Simulation summary

[r2SCAN] hexagonal Sc₂VFe₃ [#194]: E_f = -0.12 eV/atom
[r²SCAN+rVV10] tetragonal CdIn₂SnSb₄ [#121]: mean linear thermal expansion coefficient at 300 K within the full quasi-harmonic approximation (r2SCAN) = 5.5 ppm/°C, fraction of the positive contribution to thermal expansion canceled by modes with negative Grüneisen parameters at 300 K (r2SCAN) = 34 %
[r2SCAN] triclinic BaHfWO₆ [#2]: E_f = -3.11 eV/atom
[r²SCAN+U] triclinic Fe₂O₃ [#2]: shear elastic modulus = 67 GPa, elastic modulus (E) = 178 GPa; vs lab value: Fe2O3 (R-3c): Young's modulus = 228 GPa (298 K); Fe2O3 (α-alumina structure, R-3c): shear modulus = 88.2 GPa (single crystal, 300 K, dislocation shear modulus from single-crystal stiffnesses, not isotropic average)